First-principles data

PBEsol+DMFT gives Ir₈Co in I4/mmm a maximum dynamically screened moment of a d shell in the paramagnetic state of 0.318 μB, an instantaneous d-shell moment (maximum over sites) of 1.545 μB and a quasiparticle mass renormalization of 1.098.
DFT-LDA gives YScN₂ in C2 a formation energy from the elements of -2.40 eV/atom.
PBEsol+DMFT gives MnP₂ in P6/mmm (remark: not the ground state) a maximum dynamically screened moment of a d shell in the paramagnetic state of 3.038 μB and an instantaneous d-shell moment (maximum over sites) of 3.309 μB.
HSE gives Zn4SSe3 in Pmm2 a CBM effective mass of 0.15 mₑ.
GAM gives HfFe₄Zr in F4̄3m (+2% [001] uniaxial strain, lateral dimensions fixed) a magnetic moment of 1.23 μB per atom.
SOGGA gives CaAg6Ge2 in P4/mmm (-2% biaxial strain in the (001) plane) a volume per atom of 18.0 Å³/atom.
HSE predicts that CdIn4Se7 in C2/c (on the lattice of CdGa4Se7) has a computed E_g (direct) of 1.433 eV.
GGA-PBEsol gives CaAg₂SnSe₄ in I4̄2m (constrained to the CaAg₂SnS₄ lattice) a computed bandgap energy of 0.74 eV.
r²SCAN gives TiFeN in P4/nmm (parallel magnetic moments) a magnetic moment of 0.87 μB per atom.
LAK predicts that Ti₂MoN₃ in Immm (remark: doubtful: it includes the strain energy of another functional's geometry) has a formation energy from the elements of -1.27 eV/atom.
r²SCAN predicts that Ga3N2As in R32 has a computed E_g (direct) of 2.155 eV.
HSE gives AlLu₂TaO₇ in Cmcm a computed bandgap energy of 3.09 eV.
MS-B86bl predicts that B₂Al₂NP₃ in P3m1 has a volume per atom of 13.6 Å³/atom.
GGA-PBEsol predicts that IrPtGe₂Si₂ in R3̄m (+1.2% (0001) biaxial strain) has a volume per atom of 16.7 Å³/atom.
DFT-LDA predicts that CuGa₂Te₄ in I4̄2m (orthorhombic Fmm2 starting geometry) (remark: without LO-TO splitting) has a highest phonon wavenumber at q = 0 (without LO–TO splitting) of 236 1/cm.
SevenNet-l3i5 (machine-learned potential) gives RuRhCo2Al4 in I4/mmm (+1.5% biaxial strain in the (001) plane) an E(ε) − E(0) of 4.813 meV per atom and a mean in-plane stress σ_∥ (positive = tensile) of 3.996 GPa.
r²SCAN gives Lu₄ScGa₅ in P4/mmm a formation energy from the elements of -0.60 eV/atom.
GGA-PBEsol gives HfZrSi₄C₆ in Cm (+1% (001) biaxial strain) a volume per atom of 12.1 Å³/atom.
r²SCAN predicts that Ta₂O₅ in C2/m has a lattice parameter a of 8.434 angstrom, a b-axis lattice constant of 6.803 angstrom, a lattice constant c of 5.548 angstrom, a density of 5.995 g/cm3, a mean NN distance of 1.873 angstrom and a conventional unit cell angle β of 129.7 degrees. When Ta2O5 (rhombic) is measured, the density is 8.2 g/cm³.
r2SCAN+D3(BJ) gives monoclinic CBr₄ (pressure: 6 GPa) a volume per atom of 22.6 Å³/atom. As measured, CBr4 (C2/c) at ambient pressure has a volume of 31.88 Å³/atom (diffraction).
WC gives Fe2Al3Ga in C2 a volume per atom of 12.7 Å³/atom.
r²SCAN gives TaMo₈ in I4/mmm (pressure: 3 GPa) a volume per atom of 15.7 Å³/atom.
r²SCAN predicts that NaCuNiSe₂ in Cm has a formation energy from the elements of -0.54 eV/atom.
HSE06+D3 gives C₄H₁₀N₂O₂ in Pnma a computed E_g (direct) of 6.172 eV and a hole effective mass (harmonic mean over directions) of 3.446 mₑ.